DFT results

MACE-MPA-0 (machine-learned potential) predicts that Pb$_3$Ca$_2$As$_3$O$_{12}$Br (space group P6$_3$/m) has a second-order elastic constant C$_{44}$ of 23.71 GPa, a frequency of the highest optical mode at Γ in the computed cell of 846.7 1/cm, a ν$_H$ of 0.303, a polycrystalline longitudinal elastic wave velocity v$_l$ of 4.000 km/s, a polycrystalline shear wave velocity of 2.125 km/s and a Debye temperature from elastic constants of 279.0 K.
SevenNet-0 (machine-learned potential) predicts that Sc$_4$Y$_2$Ge$_3$O$_2$ (space group I4/mmm) has a second-order elastic constant C$_{44}$ of 26.94 GPa and a ν$_H$ of 0.334.
EAM (force field) gives Cu$_3$Ag$_7$ (space group P4/mmm) a second-order elastic constant C$_{44}$ of 53.92 GPa, a ν$_H$ of 0.375, a polycrystalline longitudinal elastic wave velocity v$_l$ of 3.892 km/s, a polycrystalline shear wave velocity of 1.740 km/s and a Debye temperature from elastic constants of 234.6 K.
EAM (force field) predicts that PdPt$_4$Co (space group P4/mmm) has a second-order elastic constant C$_{44}$ of 84.96 GPa, a ν$_H$ of 0.383, a polycrystalline longitudinal elastic wave velocity v$_l$ of 4.361 km/s, a polycrystalline shear wave velocity of 1.899 km/s and a Debye temperature from elastic constants of 263.4 K.
PBEsol gives Sc$_3$Y$_5$P$_8$ (space group R-3m) a second-order elastic constant C$_{44}$ of 79.12 GPa, a ν$_H$ of 0.233, a polycrystalline longitudinal elastic wave velocity v$_l$ of 6.531 km/s, a polycrystalline shear wave velocity of 3.852 km/s and a Debye temperature from elastic constants of 464.0 K.
EAM (force field) predicts that CuNiCo$_4$ (space group P3m1) has a second-order elastic constant C$_{44}$ of 56.20 GPa and a ν$_H$ of 0.327.
MACE-MPA-0 (machine-learned potential) predicts that TaMn5Al4 (space group P4/mmm) has a second-order elastic constant C$_{44}$ of 105.9 GPa, a ν$_H$ of 0.287, a polycrystalline longitudinal elastic wave velocity v$_l$ of 5.574 km/s, a polycrystalline shear wave velocity of 3.045 km/s and a Debye temperature from elastic constants of 425.7 K.
MACE-MPA-0 (machine-learned potential) predicts that Ca6ZnGa (space group I4/mmm) has a second-order elastic constant C$_{44}$ of 18.23 GPa, a ν$_H$ of 0.213, a polycrystalline longitudinal elastic wave velocity v$_l$ of 4.226 km/s, a polycrystalline shear wave velocity of 2.551 km/s and a Debye temperature from elastic constants of 261.1 K.
PET-OMAD-S (machine-learned potential) predicts that Nb$_2$Ti$_2$ZrN$_5$ (space group I4mm) has a second-order elastic constant C$_{44}$ of 103.2 GPa, a ν$_H$ of 0.278, a polycrystalline longitudinal elastic wave velocity v$_l$ of 8.047 km/s, a polycrystalline shear wave velocity of 4.463 km/s and a Debye temperature from elastic constants of 679.0 K.
PBEsol predicts that tetragonal InTe (space group I4/mcm) has a second-order elastic constant C$_{44}$ of 18.36 GPa, a ν$_H$ of 0.236, a polycrystalline longitudinal elastic wave velocity v$_l$ of 2.777 km/s, a polycrystalline shear wave velocity of 1.631 km/s and a Debye temperature from elastic constants of 172.3 K. Measurements on InTe (I4/mcm) find a Debye temperature of 169 K (single crystal, calorimetric, T^3 term of the specific heat).
PET-OMAD-S+D3(BJ) (machine-learned potential) gives HgAg$_2$GeTe$_4$ (space group I-42m) a second-order elastic constant C$_{44}$ of 20.75 GPa, a ν$_H$ of 0.378, a polycrystalline longitudinal elastic wave velocity v$_l$ of 3.164 km/s, a polycrystalline shear wave velocity of 1.400 km/s and a Debye temperature from elastic constants of 150.9 K.
PET-OMAD-S (machine-learned potential) gives Al$_4$ZnAg$_3$Sr$_2$ (space group P-4m2) a second-order elastic constant C$_{44}$ of 30.51 GPa and a ν$_H$ of 0.310.
MACE-MPA-0 (machine-learned potential) gives Cr$_5$W$_4$ (space group I4/mmm) a second-order elastic constant C$_{44}$ of 97.75 GPa, a ν$_H$ of 0.327, a polycrystalline longitudinal elastic wave velocity v$_l$ of 5.832 km/s, a polycrystalline shear wave velocity of 2.957 km/s and a Debye temperature from elastic constants of 410.6 K.
r2SCAN predicts that scheelite-type VYO$_4$ has a second-order elastic constant C$_{44}$ of 61.10 GPa, a ν$_H$ of 0.319, a polycrystalline longitudinal elastic wave velocity v$_l$ of 7.106 km/s, a polycrystalline shear wave velocity of 3.664 km/s and a Debye temperature from elastic constants of 536.1 K. Measurements on VYO4 (I41/amd) find a Poisson's ratio of 0.33 (single crystal, Nd-doped).
PET-OMat-S (machine-learned potential) gives In$_3$NiRh$_2$Y$_3$ (space group P-62m) a second-order elastic constant C$_{44}$ of 46.50 GPa, a ν$_H$ of 0.354, a polycrystalline longitudinal elastic wave velocity v$_l$ of 4.017 km/s, a polycrystalline shear wave velocity of 1.908 km/s and a Debye temperature from elastic constants of 231.8 K.
PET-MAD-S 1.6 (machine-learned potential) predicts that VPd3Cu2 (space group P4/mmm) has a second-order elastic constant C$_{44}$ of 96.46 GPa, a ν$_H$ of 0.307, a polycrystalline longitudinal elastic wave velocity v$_l$ of 4.892 km/s, a polycrystalline shear wave velocity of 2.581 km/s and a Debye temperature from elastic constants of 360.6 K.